First-principles data

[r2SCAN0] K2CuIn3Se6 in No. 15, at the r2SCAN+rVV10 geometry: calculated minimum direct band gap = 2.75 eV
[r2SCAN0] BaIn2O4 in No. 14, at the r²SCAN equilibrium geometry: calculated minimum direct band gap = 3.77 eV; vs experimental value: band gap 2.8 eV (monoclinic, powder, diffuse reflectance)
[HSE06] TlSe-type thallium monosulfide: calculated minimum direct band gap = 1.62 eV; vs experimental value: TlS (α-NaFeO2 type, R-3m): optical gap 1.0 eV (normal conditions, approximate, optical absorption)
[HSE06, corrected for spin-orbit coupling] tetragonal CsPb2Br5: calculated minimum direct band gap = 3.55 eV
[LAK] Na3Li(SO4)2·6H2O in No. 161: calculated minimum direct band gap = 5.68 eV
[LC-ωPBE] Zn2MoO4(SeO3) in No. 4, at the r²SCAN equilibrium geometry: calculated minimum direct band gap = 10.78 eV
[G₀W₀@r2SCAN] SrHfO3 (strontium hafnate) in No. 62, at the r²SCAN equilibrium geometry: calculated minimum direct band gap = 6.65 eV; vs experimental value: SrHfO3 (Pnma): band gap 6.1 eV (film, spectroscopic ellipsometry)
[HSEsol] α-bismuth triborate in No. 5: calculated minimum direct band gap = 5.84 eV